DFT results

| Compound | Symmetry | Functional | Remark | Result | expt. |
|---|---|---|---|---|---|
| CsCu3CdF12 | P213 | r2SCAN | - | maximum local magnetic moment 1.17 μ_B; saturation magnetization 0.00 T; FM stabilisation energy against the most favourable competing order -85 meV per magnetic atom | - |
| Ca2 Pb3 Sr1 Zn3 | P3m1 | r2SCAN | - | modulus of rigidity 23 GPa; Young's modulus of elasticity 57 GPa | - |
| johannsenite (CaMnSi2O6) | - | r2SCAN | - | mean atomic volume 11.5 Å^3/atom | volume = 11.65 Å³/atom (diffraction) |
| Nd1 O2 | Pa-3 | PBE | 4f moments left out | net spin moment 0.33 Bohr magnetons per atom | - |
| Cr1 Li1 S2 | R-3m | r2SCAN | - | mass per unit volume 3.21 g/cm³; decomposition energy (negative if stable) 9 meV atom⁻¹; cohesive energy 4.03 eV atom⁻¹ | Cr1 Li1 S2 (ordered NiAs type, P-3m1): density = 3.26 g/cm³ (X-ray density, X-ray diffraction) |
| Fe2 Mn1 O4 | C2/m | r2SCAN+U | the magnetic order is undecided | net spin moment 0.36 Bohr magnetons per atom | Fe2 Mn1 O4 (spinel, Fd-3m): saturation moment per atom = 0.714 μB (0 K) |
| Sm1 Zn2 | Fd-3m | r2SCAN | - | enthalpy of formation -0.38 eV atom⁻¹ | - |
| F3 Li1 Sn1 | R-3 | HSE06+D3 | - | calculated min. direct gap 4.97 eV; mass per unit volume 4.73 g/cm³; decomposition energy (negative if stable) 72 meV atom⁻¹ | - |
| As1 B1 Na1 Ni3 | P6/mmm | r2SCAN | - | enthalpy of formation -0.26 eV atom⁻¹ | - |
| F6 Fe1 Pd1 | R-3 | r2SCAN+U | - | net spin moment 0.50 Bohr magnetons per atom | - |
| La5 Ni2 Sn1 | Ima2 | PBEsol | - | mass per unit volume 7.15 g/cm³; total DOS at the Fermi energy 0.89 per eV per atom | - |
| Al1 Cs2 F4 H1 | P4/mmm | HSE06 | - | calculated E_gap 5.57 eV | - |